Calculated properties

Compound; Symmetry; Case; experiment; Theory; Remark; Result
PtNi3Al4; P4/mmm; (110) surface, 10.2 Å film; -; WC; -; electronic DOS in a window of about ±0.2 eV centered on the Fermi energy 0.462 states/eV per atom
CoNiPtRu(110) surface; P4mm, #99; 5.6 Å film; -; r2SCAN meta-GGA; doubtful; work function φ 4.99 eV
body-centered cubic gold(110) surface; -; 6.9 Å film; Au (fcc, Fm-3m): work function = 5.37 eV ((110) face); PBE+D3(BJ); -; work function φ 5.16 eV
wurtzite AlN; P63mc; (11-20) surface, 6.3 Å film; bulk AlN (wurtzite, P63mc): band gap = 6.23 eV (direct); HSE06@PBE; -; calculated minimum direct band gap 4.028 eV
Se₈TaV; P422, #89; -; -; r2SCAN meta-GGA; -; calculated band gap E_g 0.00 eV
AlAsIn₂P₂; P3m1, #156; carbon incorporated on the phosphorus sublattice (C_P) (next to 1 Al and 3 In), 1 in 8; -; DFT (PBE); -; "a-axis lattice constant 4.100 Å; unit-cell edge length c 10.06 Å; average distance from the impurity site to the 4 nearest atoms 2.175 Å; volume change per atom -3.737 %"
O₁₄P₄TiV; P1, #1; neutral interstitial oxygen (Oᵢ), 40-atom cell; -; DFT (PBE); -; "total magnetization of the cell 2 μB; max. atomic spin moment m_s 0.772 μB"
β-FeB; Pnma; (001) surface, 8.0 Å film; -; DFT (PBE); -; net spin moment 0.89 μB/atom
ordered AlP₀.₅As₀.₅; R3m, #160; zinc incorporated on the aluminum sublattice (Zn_Al) (next to 1 As and 3 P), under +4.5% of biaxial strain in the (0001) plane ({111} on the underlying cubic axes), 1 in 14; -; DFT (PBEsol); -; "a-axis lattice constant 4.119 Å; unit-cell edge length c 18.74 Å; average distance from the impurity site to the 4 nearest atoms 2.468 Å; volume change per atom -0.724 %"
ordered W₀.₂₅Mo₀.₇₅N; P3̄m1, #164; neutral missing tungsten atom (v_W), 32-atom cell; -; DFT (PBEsol); -; "avg. 1NN radial relaxation around the defect (+ outward, − inward) 0.001 Å; maximum displacement of a host atom from its unrelaxed position 0.103 Å"
ordered Si₀.₇₅Ge₀.₂₅; P4̄m2, #115; -; -; GFN1-xTB (tight binding); -; atomic volume 22.6 Å³ per atom
eta-AuSn₄(001) surface; Ccce, #68; 6.6 Å film; -; MACE-MPA-0 (machine-learned potential); -; surface formation energy 0.37 J m⁻²
Fe2CoNi; Pmmm; (110) surface, 8.2 Å film; -; DFT (PBE); -; "⟨d_NN⟩ 2.458 Å; film thickness measured between the outermost atomic centers 6.159 Å; minimum interatomic distance 2.442 Å"
ordered Ge₁.₅Sn₁.₅N₄; C2, #5; neutral hydrogen interstitial defect (Hᵢ), 28-atom cell, from the pure elements; -; PET-OMat-S+D3(BJ) (machine-learned potential); -; defect formation energy -0.25 eV
Re3N; Amm2; Sn substituting for Re (12-fold site), under +3% of biaxial strain in the (11-20) plane, 1 in 24; -; DFT (PBEsol); -; "a-axis lattice constant 7.321 Å; b-axis length 2.762 Å; unit-cell edge length c 5.008 Å; average distance from the impurity site to the 12 nearest atoms 2.862 Å; volume change per atom 0.423 %"
ordered Hf₀.₅Ti₀.₅Si₂(110) surface; F222, #22; 8.5 Å film; -; DFT (PBE); -; "⟨d_NN⟩ 2.542 Å; film thickness measured between the outermost atomic centers 7.720 Å; minimum interatomic distance 2.450 Å"
cooperite (platinum(II) sulfide); -; (101)-oriented surface, 9.0 Å film; -; DFT (PBE); -; ionisation energy 5.32 eV
Y2TaNbO8; C2; P substituting for O (site 4 of 4), 1 in 16; -; r²SCAN+rVV10; -; "calculated max. energy gap near E_F 0.726 eV; calculated ε(lowest unoccupied) − ε(highest occupied) 0.711 eV"
15R-zinc sulfide(112̄0) surface; -; 7.6 Å film; bulk ZnS (β, F-43m): band gap = 3.6 eV (0 K); HSE06+D4; -; calculated minimum direct band gap 3.848 eV
SSe₂Zn₃; P3m1, #156; bromine incorporated on the selenium sublattice (Br_Se) (site 1 of 2), 1 in 8; -; DFT-LDA; doubtful: it includes the strain energy of another functional's geometry; energy of substitution 1.31 eV
ordered MgS₀.₅Se₀.₅; R3̄m, #166; -; -; DFT (PBEsol); -; formation energy -1.37 eV atom⁻¹
ordered Si₀.₅Ge₀.₅; P1, #1; -; Si0.5Ge0.5 (alloy, amorphous): optical gap = 1.45 eV (film, hydrogenated a-Si,Ge:H, about 50 at.% Ge, glow discharge, Tauc plot); r2SCAN meta-GGA; -; "calculated max. energy gap near E_F 0.674 eV; calculated ε(lowest unoccupied) − ε(highest occupied) 0.674 eV"
Al₃Ru₃Ti₂; P4̄m2, #115; -; -; r2SCAN meta-GGA; -; electronic DOS in a window of about ±0.4 eV centered on the Fermi energy 0.551 states/eV per atom
GaNbO₄ (gallium niobate); C2/m, #12; (001)-oriented surface, 18.9 Å film; -; HSE06@PBE; -; CBM depth below vacuum 2.79 eV
InGaZnO₄ (IGZO); R3m, #160; silicon incorporated on the gallium sublattice (Si_Ga), 1 in 4; -; DFT-LDA; -; "a-axis lattice constant 3.280 Å; unit-cell edge length c 25.38 Å; average distance from the impurity site to the 5 nearest atoms 1.750 Å; volume change per atom -0.334 %"
B2 cobalt aluminide; Pm3̄m, #221; -; -; DFT (PBE); -; "electronic DOS in a window of about ±0.2 eV centered on the Fermi energy 0.444 states/eV per atom; average band velocity magnitude at E_F 3.119 10⁵ m/s"
CuO₂Sn; P4mm, #99; sheet, 3 layers; -; r²SCAN+SOC; doubtful; electronic DOS in a window of about ±0.2 eV centered on the Fermi energy 0.260 states/eV per atom
N₅Nb₂Ti₃(001) surface; Immm, #71; 22.8 Å film; -; DFT (PBE); doubtful: it includes the strain energy of another functional's geometry; surface formation energy 2.29 J m⁻²
MoTe2; -; neutral Te vacancy (site 2 of 2) in a sheet, 36-atom cell; -; r2SCAN meta-GGA; -; electronic DOS in a window of about ±0.4 eV centered on the Fermi energy 0.265 states/eV per atom
alpha-gallium oxide(0001) surface; R3̄c, #167; 4.5 Å film; Ga2O3 (C2/m): electron affinity = 4 eV (approximate); HSE06@PBE; -; CBM depth below vacuum 3.35 eV
ZrPtSi; F-43m; (110) surface, 8.7 Å film; -; DFT-LDA; doubtful: it includes the strain energy of another functional's geometry; surface formation energy 2.38 J m⁻²
NiCu; C2/m; (001) surface, 4.2 Å film; -; AM05; doubtful: it includes the strain energy of another functional's geometry; surface formation energy 2.51 J m⁻²